CuGa3P2Se2 (space group No. 115)
functional: r2SCAN
E_form: -0.54 eV/atom

phosphoric acid (space group No. 146)
functional: r2SCAN+rVV10
E_form: -1.63 eV/atom
experiment: H3PO4 (P21/c): formation enthalpy -1279 kJ/mol (single crystal, 298.15 K, relative to white phosphorus)

InSbSe (space group No. 62)
functional: r2SCAN+rVV10
E_form: -0.42 eV/atom

defect chalcopyrite zinc gallium telluride
functional: r2SCAN+rVV10
E_form: -0.45 eV/atom

Mn7Fe (space group Fm-3m)
functional: r2SCAN
E_form: 0.06 eV/atom

perovskite sodium magnesium hydride
functional: r2SCAN
E_form: -0.31 eV/atom
experiment: formation enthalpy -145 kJ/mol, or -0.301 eV per atom (from hydrogen's equilibrium pressures)

Th2N2Te (space group I4/mmm)
functional: r2SCAN
E_form: -2.08 eV/atom

zinc-blende indium antimonide (space group No. 216)
functional: r2SCAN
E_form: -0.25 eV/atom
experiment: formation enthalpy -30.5 kJ/mol (298.15 K)

Ag2HgGeSe3S (space group No. 8)
functional: r2SCAN+rVV10
E_form: -0.23 eV/atom

MnFe2Al3 (space group Pmmm)
functional: r2SCAN
E_form: -0.25 eV/atom

V5Ge4 (space group No. 62)
functional: r2SCAN
E_form: -0.31 eV/atom

thorianite (thorium dioxide)
functional: r2SCAN
E_form: -4.19 eV/atom
experiment: formation enthalpy -1227 kJ/mol (298.15 K, quoted from Huber et al.)